We ran rVV10 on Hf2TeS3 [P-3m1] and found that its energy of mixing ΔE_mix (reference states: HfS2 and HfTe2, both in space group P-3m1) is 19.49 meV atom⁻¹.

When Ca3Co2O6 [R-3c] is calculated with HSE06, the calculated occupied-unoccupied gap is 2.199 eV and the largest single-site spin moment (m_max) is 3.090 Bohr magnetons. Measurements on it find an ordered moment of 5.25 μB (trigonal, single crystal, for Co, magnetometry).

When a neutral Ni-on-Ag antisite in NiAgAl2 [P4/mmm] (32-atom cell) is calculated with HISS, the DOS near E_F (about ±0.4 eV) is 0.211 states/eV per atom.

When the (100) face of InAl2Sb3 [C2] (6.7 Å film) is calculated with PBEsol+D3, the IP is 4.74 eV.

We ran SevenNet-l3i5 (machine-learned potential) on Si_C in rock-salt TiC [Fm-3m] (1 in 27) and found that its substitutional energy is 2.60 eV.

We ran HSE06+D3(BJ) on P_Te (site 2 of 2) in InGa2TeSe2 [P3m1] (1 in 8) (remark: doubtful) and found that its total magnetic moment per cell is 1 Bohr magnetons.

We ran LDA on an isolated sheet of In4Ga2Te3Se3 [Cm] (1 layer) (remark: doubtful) and found that its CBM depth below vacuum is 4.28 eV.

When La2Fe2CoPtB4 [C222] is calculated with r2SCAN, the formation energy per atom is -0.40 eV/atom.

We ran r2SCAN on a neutral Sb interstitial in LaRhSb2 [C2/m] (32-atom cell) and found that its DOS near E_F (about ±0.4 eV) is 0.516 states/eV per atom.

When neutral H_i in Ge2Sb4STe7 [Cm] (42-atom cell) is calculated with rVV10, the largest displacement of a host atom is 0.494 Å.

We ran MS-PBEl on P_S (next to 1 Cu, 1 Hf and 2 Sc) in ScCuHfS4 [Imma] (1 in 16) (remark: doubtful: it includes the strain energy of another functional's geometry) and found that its substitutional energy is 2.37 eV.

When ordered ZnSe0.6Te0.4 [R3m] is calculated with HSE06, the calculated energy gap is 1.38 eV.

We ran PBEsol on Co substituting for Ni in Mo7Ni [Im-3m] (1 in 4) and found that its DOS near E_F (about ±0.4 eV) is 0.905 states/eV per atom, its spin polarisation of the electronic states near the Fermi level is -2.60 % and its largest single-site spin moment (m_max) is 1.252 Bohr magnetons.

We ran r2SCAN on neutral V_Zn (14-fold site) in YCo2Zn10 [C2/m] (26-atom cell, from the pure elements) and found that its formation energy E_f is 1.27 eV.

We ran r2SCAN on Au_Cd (next to 1 S and 3 Te) in Cd3Zn5S2Te6 [Cm] (1 in 6) and found that its substitutional energy is 1.58 eV.

We ran BEEF-vdW on the (100) surface of Sc2Cu2In [P4/mbm] (14.3 Å film) (remark: doubtful: it includes the strain energy of another functional's geometry) and found that its E_surf is 1.40 J m-2.